Calculated properties

When Al4PAs2Sb in Pmm2 (+1.6% uniaxial strain along [100]) is calculated with PET-MAD-S 1.6 (machine-learned potential), the average volume per atom is 24.0 A^3/atom.
When gallium(III) antimonide (GaSb) is calculated with CHGNet 0.3.0+D3(BJ) (machine-learned potential), the average volume per atom is 28.3 A^3/atom.
When NaBiZr2O6 in P4mm is calculated with DFT (PBE), the average volume per atom is 14.7 A^3/atom.
When Ru2CoNiSi8 in R3m is calculated with DFT (PBE), the average volume per atom is 14.1 A^3/atom.
We ran DFT (PBE) on YScN2 in P3m1 and found that its average volume per atom is 13.1 A^3/atom.
When VCo3N in Pm-3m ((001) biaxial strain, ε = +1.5%) is calculated with DFT (PBE), the average volume per atom is 10.8 A^3/atom.
When beta-titanium is calculated with DFT (PBE), the average volume per atom is 17.3 A^3/atom. In the lab, it shows a volume of 17.68 Å³/atom (298 K, diffraction).
We ran MACE-MPA-0 (machine-learned potential) on Sr2ZrTiO6 in P4/mcc and found that its average volume per atom is 13.3 A^3/atom.
We ran r2SCAN meta-GGA on ordered Sn0.25Si0.75O2 in P2/m and found that its average volume per atom is 8.8 A^3/atom.
When GdRu2Ge2 in I4/mmm ((001) biaxial strain, ε = -0.5%) is calculated with DFT (PBEsol), the average volume per atom is 17.4 A^3/atom.
We ran DFT (PBEsol) on RbCuTiN2 in P-4m2 and found that its average volume per atom is 16.3 A^3/atom.
We ran PBE+U on Cu2TaNbO6 in R3 and found that its average volume per atom is 11.4 A^3/atom.